Within the Bethe-Salpeter equation for an X-ray absorption spectrum (on r2SCAN's bands), BaSnF6 (R-3) is found to have a BSE-calculated cross-section σ at the first peak of the fluorine K-edge NEXAFS spectrum of 1.34 Mb.
Within r2SCAN, tetragonal Ga<sub>2</sub>Y<sub>4</sub>O (I4/mmm, no. 139) is found to have an intermediate principal plasma energy normalized to the largest of 0.77, an α<sub>sol</sub> (flat surface) of 48 %, a T<sub>vis</sub> (daylight, 10 nm thick film) of 35 %, a localised surface plasmon Q factor (−ε<sub>1</sub>/ε<sub>2</sub>) for 633 nm light of 0.00, a R(633 nm) of 48 % and a variation of reflectance R with polarisation at 633 nm of 1 points.
Within r2SCAN+U, monoclinic Ca<sub>2</sub>MnO<sub>6</sub>H<sub>6</sub> (P2<sub>1</sub>/c, no. 14) is found to have a frequency of the lowest Γ-point optical mode of 72 1/cm.
Within Boltzmann equation in r2SCAN+U, YMoO3 (Pnma) (remark: without scattering by spins) is found to have a κ<sub>lat</sub> anisotropy ratio (max/min) at 300 K from BTE calculations using r2SCAN with a Hubbard U correction of 1.35, a r2SCAN+U BTE phonon thermal conductivity κ<sub>ph</sub> in the direction of poorest heat conduction at 300 K of 1.67 W m⁻¹ K⁻¹, an average lattice thermal conductivity at 300 K from the Boltzmann transport equation with r2SCAN+U of 1.99 W m⁻¹ K⁻¹ and an average lattice thermal conductivity at 300 K for a grain size of 20 nm (r2SCAN+U) of 1.57 W m⁻¹ K⁻¹.
tetragonal Ga<sub>2</sub>Si (I4<sub>1</sub>/amd, no. 141) was studied in r2SCAN, where its density equals 5.45 g/cm^3, its energy above the convex hull of competing phases equals 385 meV per atom, its atomization energy per atom equals 3.06 eV/atom and its density of states at the Fermi energy equals 0.37 per eV per atom.
Within r2SCAN+rVV10, Ca3Au4 (R-3) is found to have an intermediate principal plasma energy normalized to the largest of 0.96, an α<sub>sol</sub> (flat surface) of 38 %, a T<sub>vis</sub> (daylight, 10 nm thick film) of 32 %, a localised surface plasmon Q factor (−ε<sub>1</sub>/ε<sub>2</sub>) for 1550 nm light of 0.84, a R(1550 nm) of 78 % and a variation of reflectance R with polarisation at 1550 nm of 13 points.
Within HSE06, monoclinic Al<sub>2</sub>Se<sub>3</sub> (Cc, no. 9) is found to have a theoretical minimum direct band gap of 2.93 eV, a theoretical band gap with SOC of 2.89 eV, a density of 3.80 g/cm^3 and an energy above the convex hull of competing phases of 16 meV per atom. Experimentally, it has a band gap of 3.1 eV, a band gap of 3.1 eV (α, monoclinic) and a density of 3.91 g/cm³ (monoclinic).
Within r2SCAN, orthorhombic Zn<sub>2</sub>MgO<sub>3</sub> (Cmc2<sub>1</sub>, no. 36) is found to have a theoretical bandgap of 2.19 eV. Measurements on Zn2MgO3 (alloy, P63mc) find a band gap of 3.99 eV (film, optical transmission).
triclinic WTaO<sub>5</sub> (P-1, no. 2) was studied in r2SCAN+U, where its density equals 8.81 g/cm^3 and its energy above the convex hull of competing phases equals 44 meV per atom.
tetragonal Sn<sub>2</sub>Mn (I4/mcm, no. 140) was studied in r2SCAN, where its density equals 7.68 g/cm^3, its atomization energy per atom equals 3.23 eV/atom and its density of states at the Fermi energy equals 0.36 per eV per atom.
Within r2SCAN, with independent particles, hexagonal Ni<sub>12</sub>Lu<sub>2</sub>As<sub>7</sub> (P-6, no. 174) is found to have an extinction coefficient k of the film at 193 nm of 1.78, a Re(ñ) of the film at 193 nm of 1.95 and a thickness for OD 3 at 193 nm of 59 nm.
Fe5Ni (Cmmm) was studied in r2SCAN, where its net magnetic moment μ equals 2.44 Bohr magnetons per atom.
a (110)-oriented thortveitite-type Mg<sub>2</sub>As<sub>2</sub>O<sub>7</sub> surface was studied in r2SCAN, where its ionisation energy equals 7.99 eV.
Within DD-r2SCANH with spin-orbit coupling, La2ReO5 (I4/m) is found to have a theoretical bandgap of 2.57 eV.
monoclinic NbInO<sub>4</sub> (P2/c, no. 13) was studied in r2SCAN, where its theoretical minimum direct band gap equals 3.89 eV.
HgCr2O4 (Fd-3m) was studied in r2SCAN+U, where its incompressibility equals 180 GPa.
Within r2SCAN, intrinsic part, bands filled at 300 K, Bi4As3Se (Pm) is found to have a spin Hall conductivity (r2SCAN) of 328 ħ/e S/cm and a r²SCAN intrinsic SHC for a spin current polarized along its flow direction of 163 ħ/e S/cm.
The (100) surface of Rb6AlSb3 (P21/m) was studied in r2SCAN+rVV10, where its surface formation energy equals 0.31 J/m².
tetragonal Ir<sub>4</sub>Fe<sub>5</sub> (I4/mmm, no. 139) was studied in Meep, on r2SCAN, where its photomask dense-line image contrast equals 93.5 % and its mask-induced best-focus difference between two pitches equals 11.6 nm.
tetragonal Hg<sub>2</sub>AcO (P4/nmm, no. 129) was studied in Meep, on r2SCAN, where its polarization extinction ratio (PER) of the wire grid at 248 nm equals 9.1 dB and its transmittance of the wire-grid polariser at a wavelength of 248 nm equals 33 %.
Within Boltzmann equation in r2SCAN, cubic Au<sub>3</sub>Y<sub>3</sub>Sb<sub>4</sub> (I-43d, no. 220) is found to have a coherence fraction κ<sub>C</sub>/(κ<sub>P</sub> + κ<sub>C</sub>) at 300 K from r2SCAN BTE calculations of 9.65 %, a max/min LTC anisotropy at 300 K (DFT-r2SCAN + BTE) of 1.00, a minimum principal component of κ<sub>ph</sub>(300 K) from the BTE at the r²SCAN level of 1.37 W m⁻¹ K⁻¹, a r2SCAN BTE mode-averaged phonon linewidth normalized by frequency at 300 K of 1.74 % and an average lattice thermal conductivity at 300 K (r2SCAN) of 1.37 W m⁻¹ K⁻¹.
Na2Gd2Ti3O10 (I4/mmm) was studied in r2SCAN, where its ΔE<sub>f</sub> equals -3.21 eV/atom.
Within r2SCAN, a (101)-oriented orthorhombic IrCaO<sub>3</sub> surface (Pnma, no. 62) is found to have a surface formation energy of 1.50 J/m².
Sb2AsS2 (C2/m) was studied in r2SCAN+rVV10, where its modulus of rigidity equals 22 GPa and its modulus of elasticity equals 55 GPa.